Calculated properties

Within PBEsol, VCuPd2 (#123) is found to have a mean atomic volume of 13 A^3/atom.
RbVSe2 (#119) was studied in SevenNet-0 (machine-learned potential) (remark: without LO-TO splitting), where its top zone-centre optical mode equals 215 cm^-1.
MgScTiCSn (Pmmm) (+2.25% uniaxial strain along [010], other dimensions held) was studied in HSE03, where its N(E) within ~0.2 eV of EF equals 0.454 states/eV per atom, its total energy per atom referenced to zero strain equals 4.949 meV/atom and its longitudinal stress in uniaxial tension (+) or compression (−) equals 4.090 GPa.
Within optB88-vdW, Ca3ZnO4 (Cmmm) is found to have a calculated direct band gap of 3.007 eV.
Within PBEsol, In2PdNi (#123) is found to have a frequency of the lowest Γ-point optical mode (negative values denote imaginary frequencies) of 46.71 cm^-1.
InMnSn (P4/nmm) was studied in r2SCAN, where its frequency of the lowest Γ-point optical mode (negative values denote imaginary frequencies) equals 62.78 cm^-1.
ZnTiN2 (I-42d) (+1.12% shear strain between [001] and [100]) was studied in DD-PBE0, where its calculated band gap Eg equals 2.6 eV.
Within HSE06, ZnHfN2 (#141) is found to have a mean atomic volume of 11 A^3/atom.
Within HSE06, BaZn2Al (#166) is found to have a C13 of 18.07 GPa, a C33 of 65.65 GPa, a C44 of 12.78 GPa, a Voigt-Reuss-Hill Poisson ratio ν_VRH of 0.289, a longitudinal sound speed in the polycrystalline material of 3.700 km s⁻¹ and a S-wave velocity of the polycrystalline material of 2.014 km s⁻¹.
Within PBEsol, TaV2Ge6 (#21) (at the lattice parameters of TaNb2Ge6) is found to have a calculated band gap Eg of 0.0 eV.
Within SCAN, B2 RhIn (-0.8% (110) biaxial strain) is found to have a N(E) within ~0.2 eV of EF of 0.561 states/eV per atom, an average Fermi velocity of 4.180 10⁵ m/s, a total energy per atom referenced to zero strain of 1.784 meV/atom and a mean in-plane stress (negative in compression) of -1.971 GPa.
Ba3Sn2O7 (#65) (-1% (001) biaxial strain) was studied in DD-RSH-CAM, where its calculated band gap Eg equals 4.8 eV.
Within TPSS, ZrNb2W3 (#123) is found to have a calculated band gap Eg of 0.0 eV.
Within r2SCAN+D3(BJ), InGaTe2 (#156) (-2.4% (0001) biaxial strain) is found to have an out-of-plane strain normal to (0001) of 1.594 %.
Ti4AuInC2 (#187) was studied in PBEsol, where its heat of formation equals -0.7 eV/atom.
Within DD-RSH-CAM, Mg3Zn3S2Te2Se2 (#8) is found to have a calculated band gap Eg of 2.5 eV.
HfZr5C3N3 (#156) was studied in r2SCAN+SOC, where its mean atomic volume equals 12 A^3/atom.
Within LDA, Sc3S2 (#166) is found to have a N(E) within ~0.2 eV of EF of 0.952 states/eV per atom.
Cu2CrS4 (#111) was studied in LDA (remark: doubtful: the gap is so narrow that the bands may be inverted), where its hole effective mass mh* harmonically averaged over directions equals 0.739 m_0.
LaScGa2 (#123) ([001] axis strained uniaxially by -1%) was studied in r2SCAN, where its mean atomic volume equals 22 A^3/atom.
RbBrF2 (#194) was studied in HISS, where its calculated band gap Eg equals 5.5 eV.
Within HSE06, matlockite-type BaFCl (#129) ([001], [110] shear strain component = +3.6%) is found to have a calculated direct band gap of 6.777 eV, a total energy per atom referenced to zero strain of 1.874 meV/atom and a shearing stress of 0.709 GPa.
PtAs2 (#205) was studied in PBEsol, where its mean atomic volume equals 18 A^3/atom. Experimentally, it has a volume of 17.70 Å³/atom (diffraction).
Within HSE06+D3(BJ), Sn3S3Se2Te (P3m1) is found to have a N(E) within ~0.2 eV of EF of 0.296 states/eV per atom.